According to DFT-r2SCAN, ScMo in Pm-3m has a calculated energy gap of 0.00 eV. At the PBEsol+DMFT at 600 K with a fixed double counting, paramagnetic level, Ca2TiVN4 in P2_1/m (double counting: fixed, bands: pbesol, kelvin: 600) shows a DMFT-calculated electronic gap of the paramagnet of 0.0 eV, a DMFT mass enhancement of 1.39, a Sommerfeld coefficient γ per formula unit from DMFT of 7.8 mJ/(mol K²), a maximum persistent local magnetic moment along one axis in the paramagnetic state (DMFT) of 0.31 μB and a max. local √⟨m_z²⟩ (DMFT) of 1.67 μB. At the DFT-r2SCAN level, Ti5Fe2GeC5 in P4/mmm shows a cell volume per atom of 10.8 Å³ per atom. At the DFT-r2SCAN level, cubic As4O6 shows a cell volume per atom of 17.6 Å³ per atom. As measured, As4O6 (Fd-3m) has a volume of 16.98 Å³/atom (diffraction). At the DFT-r2SCAN level, InZr3N5 in Cm shows a cell volume per atom of 13.5 Å³ per atom. According to DFT-r2SCAN, Zr6SnSi2 in P-62c has a cell volume per atom of 20.9 Å³ per atom. At the DFT-r2SCAN level, Ba2SnGeO6 in R-3m shows a crystallographic density D_x of 6.85 g/cm^3, an energy relative to the most stable decomposition products of 37 meV per atom and a cohesive energy of 5.27 eV per atom. According to DFT-r2SCAN, YNiRuIrPdZn in P4/nmm has a cell volume per atom of 16.2 Å³ per atom. According to r2SCAN+rVV10, Mo2Sb3P2 in Amm2 has a formation energy from the elements of -0.29 eV per atom. At the DFT-r2SCAN level, TlAsO3 in P21 shows a net magnetization of 0.00 μB/atom. At the r2SCAN+rVV10 level, MgSb2SiTe6 in P3 (ISPIN = 1) shows a cell volume per atom of 31.8 Å³ per atom. At the r2SCAN+rVV10 level, Cd3TeO5 in P21 shows a calculated minimum direct band gap of 0.56 eV. At the r2SCAN+rVV10 level, Cu3As2 in C2/m shows a crystallographic density D_x of 7.12 g/cm^3, an energy relative to the most stable decomposition products of 14 meV per atom, a cohesive energy of 3.69 eV per atom and a D(E_F) of 0.24 per eV per atom. At the DFT-r2SCAN level, β-NbO(PO4) in Pnma shows a crystallographic density D_x of 3.31 g/cm^3, an energy relative to the most stable decomposition products of -37 meV per atom and a cohesive energy of 6.12 eV per atom. According to r2SCAN+rVV10, Sc3AsSe6 in C2221 has a formation energy from the elements of -1.51 eV per atom. According to DFT-HSE06, Fe2AlMoO6 in R3 has a cell volume per atom of 10.0 Å³ per atom. According to DFT-r2SCAN, NiAlBO4(010) surface in Pnma has a surface energy of 1.38 J/m^2. According to DFT-r2SCAN, MgZnBeO3 in Cc has a cell volume per atom of 9.8 Å³ per atom. According to r2SCAN+U, Li3Fe2O5 in C2/c has a formation energy from the elements of -1.86 eV per atom. At the DFT-r2SCAN level, Ga3Al10O17 in P-1 shows a formation energy from the elements of -2.90 eV per atom. At the DFT-r2SCAN level, Sc2Ge in I4/mmm shows a formation energy from the elements of -0.55 eV per atom. According to r2SCAN+rVV10, RuO3 in R-3c has a crystallographic density D_x of 5.78 g/cm^3, a cohesive energy of 4.62 eV per atom and a D(E_F) of 0.407 per eV per atom. According to r2SCAN+rVV10, Sb2F5 in C2/c has a net magnetization of 0.00 μB/atom. According to r2SCAN+U, Ni2SiO4 in Pnma has a formation energy from the elements of -2.05 eV per atom. When Ni2SiO4 (Pnma) is measured, the formation enthalpy is -1400 kJ/mol (298 K, thermochemical tables). At the DFT-r2SCAN level, Fe2OsAl in Imma shows a maximum local moment m_max of 2.99 μB, a μ_0M_s of 1.32 T, an unsigned degree of spin polarisation at E_F of 22 % and an energetic preference for ferromagnetism over the lowest-lying alternative ordering of 34 meV per magnetic atom. At the DFT-r2SCAN level, Sc2HfN in C2/m shows a cell volume per atom of 17.4 Å³ per atom. At the HSE06+D3 level, Mg3SbAs in P3m1 shows a Heyd–Scuseria–Ernzerhof (HSE06) bulk modulus B of 58 GPa, a shear modulus calculated with the HSE06 hybrid functional of 24 GPa, a Young's modulus E from the HSE06 hybrid functional of 63 GPa, a Pugh's ratio B/G of 2.42 and a minimum shear modulus of 12.7 GPa. According to DFT-r2SCAN, Sr3Y2P4 in Immm has a formation energy from the elements of -1.40 eV per atom. At the DFT-r2SCAN level, ζ-V4C3 shows a net magnetization of 0.00 μB/atom. At the r2SCAN+U level, ilmenite-type CuVO3 in R-3 shows a net magnetization of 0.00 μB/atom. According to DFT-r2SCAN, ZnGeF4 in P2_1 has a cell volume per atom of 14.0 Å³ per atom. At the DFT-r2SCAN level, CuMnF4 in P2_1/c shows a crystallographic density D_x of 4.42 g/cm^3, an energy relative to the most stable decomposition products of -16 meV per atom and a cohesive energy of 4.15 eV per atom.